First-principles data

SeTeW, two-dimensional (2D) nanosheet / r²SCAN / electron affinity: 3.62 eV
AlIn₂P₂Sb(112̄0) surface (P3̄m1), 7.6 Å thick film / GGA-PBEsol / surface energy: 0.48 J/m2
S₄TaW (P6̄m2), vanadium-for-Ta substitution, 1 of 4 replaced / optB88-vdW / density of states within about 0.4 eV of the Fermi level: 0.334 states/eV per atom / spin polarisation near the Fermi level: -2.96 % / net spin moment of the cell: 1.15 μB / largest spin moment on one atom: 0.781 μB
chalcopyrite copper aluminum disulfide(110) surface, 3.7 Å thick film / GGA-PBE / calculated smallest direct gap: 2.866 eV; vs observed: bulk CuAlS2 (I-42d): band gap 3.35 eV
GeSiZr(010) surface (Fdd2), 9.1 Å thick film / optB88-vdW / work function: 3.47 eV
CdO₆PbS₂ (Pm) / MACE-MPA-0 (machine-learned potential) / volume: 14.8 Å³/atom
ordered AgMg₁.₅Zn₀.₅ (P6₃/mmc) / r²SCAN / formation energy: 0.07 eV/atom
ordered In₀.₆Ga₀.₄P₀.₆As₀.₄(010) surface (Imm2), 8.1 Å thick film / PBE0 / calculated band gap: 2.30 eV
niobium diarsenide(110) surface (I4/mmm), 12.0 Å thick film / r²SCAN / work function: 4.30 eV
ordered HfZr₀.₅Ti₁.₅CN₂ (Amm2) / GGA-PBEsol (remark: doubtful: it includes the strain energy of another functional's geometry) / formation energy: -1.60 eV/atom
carbon, substitutional B (BC) in a sheet, 1 of 32 replaced / PBE+D3 (remark: doubtful: the moment doesn't fit the electron count, so bands are partly filled on this k-mesh) / net spin moment of the cell: 0.556 μB / largest spin moment on one atom: 0.039 μB
ordered Cs₀.₅Rb₁.₅PtCl₆ (P4̄m2) / GGA-PBE / formation energy: -1.29 eV/atom